Calculated properties

With DFT-r2SCAN, we obtain for tetragonal YOF a volume of 13.3 Å³ per atom. When YOF (R-3m) is measured, the volume is 13.10 Å³/atom (diffraction). Calculations on ZnSnF4 [P-1, triclinic] with strained cells' stresses (r2SCAN+rVV10) yield a longitudinal elastic modulus (AMSET input) of 87 GPa.